Calculated properties

KPH (P1, triclinic)
functional: CAM-B3LYP
theoretical band gap: 5.53 eV

BeSe<sub>2</sub> (Pnnm, orthorhombic)
functional: CAM-B3LYP
theoretical band gap: 4.05 eV

GaAlS<sub>2</sub> (I4/mcm, tetragonal)
functional: DFT (LDA)
theoretical band gap: 0.00 eV

VAu<sub>2</sub> (Cmcm, orthorhombic), -4.5% strain applied along the [100] axis
functional: BEEF-vdW
theoretical band gap: 0.00 eV

Pt<sub>3</sub>S<sub>3</sub>TeSe<sub>2</sub> (Cm, monoclinic), biaxially strained by -1.6% in the (001) plane
functional: HSEsol
theoretical band gap: 0.00 eV

rhombohedral S (R-3, rhombohedral)
functional: MGGAC
theoretical band gap: 3.12 eV
observed: S (Fddd): band gap = 2.5 eV

Y<sub>2</sub>Ir<sub>6</sub>B (Fm-3m, cubic), biaxially strained by -2% in the (001) plane
functional: DFT-HSE06
theoretical band gap: 0.00 eV

Sc<sub>5</sub>Bi<sub>4</sub>S (I4/mmm, tetragonal)
functional: DFT-HSE06
theoretical band gap: 0.00 eV

beta-V2O5 (P21/m), -1% biaxial strain in the (001) plane
functional: vdW-DF-C09
theoretical band gap: 1.52 eV
observed: unstrained V2O5 (orthorhombic, Pmmn): optical gap = 2.2 eV (single crystal, optical absorption edge)

Mg<sub>4</sub>ZnS<sub>5</sub> (R3m, rhombohedral), +0.75% strain applied along the [11-20] axis
functional: GW (G0W0 from r²SCAN)
theoretical band gap: 4.43 eV

In<sub>2</sub>Ga<sub>2</sub>AsSb<sub>3</sub> (R-3m, rhombohedral), -0.75% strain applied along the [0001] axis
functional: DFT-PBEsol
theoretical band gap: 0.00 eV

NbVN<sub>2</sub> (Pmm2, orthorhombic), +1.5% strain applied along the [010] axis
functional: TPSS
theoretical band gap: 0.00 eV

BaMg<sub>2</sub>Au<sub>2</sub> (I4/mmm, tetragonal), +0.75% strain applied along the [001] axis
functional: DFT (LDA)
theoretical band gap: 0.00 eV

Ga<sub>6</sub>AlPSb<sub>6</sub> (Imm2, orthorhombic)
functional: HISS
theoretical band gap: 1.26 eV

CoNi<sub>2</sub>Ga (P4/mmm, tetragonal)
functional: DFT-HSE06
theoretical band gap: 0.00 eV

Mg3RuPd2Ge3 (P-62m)
functional: DFT-HSE06
theoretical band gap: 0.00 eV

La<sub>2</sub>YO<sub>2</sub> (I4/mmm, tetragonal), +1.2% strain applied along the [100] axis
functional: DFT-HSE06
theoretical band gap: 0.00 eV

CsRbIrCl<sub>4</sub>Br<sub>2</sub> (I-4m2, tetragonal), biaxially strained by +3.6% in the (001) plane
functional: optB88-vdW
theoretical band gap: 0.00 eV

CsRb3Mn2Sb4 (Amm2)
functional: DFT-HSE06
theoretical band gap: 0.00 eV

Y<sub>2</sub>Ru<sub>3</sub>Cu (R-3m, rhombohedral), biaxially strained by +3.6% in the (0001) plane
functional: MN12-L
theoretical band gap: 0.00 eV

C3H3BrN2O3 (P21/m), +1% biaxial strain in the (100) plane, other dimensions held
functional: HSE06+D3
theoretical band gap: 4.34 eV

LaLuO3 (P3m1), +1.5% uniaxial strain along [11-20]
functional: DFT (LDA)
theoretical band gap: 3.98 eV
observed: LaLuO3 (Pnma): optical gap = 5.6 eV (at an unstated temperature, on a single crystal)

Ru<sub>3</sub>Ir<sub>2</sub>Ni<sub>2</sub> (R-3m, rhombohedral), biaxially strained by -1% in the (10-10) plane
functional: DFT-r2SCAN
theoretical band gap: 0.00 eV

Ag<sub>2</sub>ZnSiSe<sub>2</sub>Te<sub>2</sub> (C2, monoclinic)
functional: HSE12
theoretical band gap: 1.51 eV